Computed values

According to HSE06 hybrid DFT, P incorporated on the S sublattice in a sheet of indium(II) sulfide (InS) (5.56% P-doped) has an E_vac − E_CBM of 5.49 eV.

At the revPBE level, the wurtzite cadmium(II) telluride(10-10) surface (thickness t = 12.1 Å) shows an E_vac − E_CBM of 3.90 eV. Measurements on CdTe (F-43m) find an electron affinity of 4.28 eV.

At the r2SCAN meta-GGA level, the (110) surface of rock-salt SrO (space group Fm-3m) (3.6 Å film) shows an E_vac − E_CBM of 1.01 eV. When SrO (Fm-3m) is measured, the electron affinity is 1 eV.

According to PBE0@PBE, the chalcopyrite AGS(1 1 0) surface (space group I-42d) (thickness t = 8.2 Å) has an E_vac − E_CBM of 3.72 eV.

At the DFT-LDA level, the tetragonal γ-lithium metaaluminate(0 0 1) surface (thickness t = 4.7 Å) shows an E_vac − E_CBM of 2.92 eV.

At the HSE06@PBE level, the (001) surface of rock-salt ZnO (space group Fm-3m) (13.0 Å film) shows an E_vac − E_CBM of 4.26 eV. As measured, ZnO (P63mc) has an electron affinity of 4.35 eV (approximate).

According to DFT-LDA, a two-dimensional crystal of bismuth(III) telluride (Bi2Te3) (space group R-3m) (thickness of 3 layers) has an E_vac − E_CBM of 4.69 eV. When Bi2Te3 (R-3m) is measured, the electron affinity is 5.2 eV.

According to PW91, the Si3Ge2Sn(0 1 0) surface (space group Imm2) (8.1-Å-thick slab passivated with hydrogen) has an E_vac − E_CBM of 3.59 eV.

According to DFT-LDA, a two-dimensional crystal of ZrSSe (space group P3m1) (1 layer thick) (remark: doubtful) has an E_vac − E_CBM of 5.37 eV.

According to DFT (PBEsol), the GaAl2As3(11-20) surface (space group P3m1) (thickness t = 8.0 Å) has an E_vac − E_CBM of 4.26 eV.

According to rev-vdW-DF2, a two-dimensional crystal of ordered SnS0.5Se1.5 (space group P2_1/m) (thickness of 3 layers) (remark: doubtful) has an E_vac − E_CBM of 5.60 eV.

According to DFT (PBEsol), the (110) surface of SnS2 (space group I-42d) (13.6 Å film) has an E_vac − E_CBM of 5.04 eV. As measured, SnS2 (P-3m1) has an electron affinity of 4.16 eV (single crystal, 300 K, slight surface contamination, possible band bending, XPS and IPES).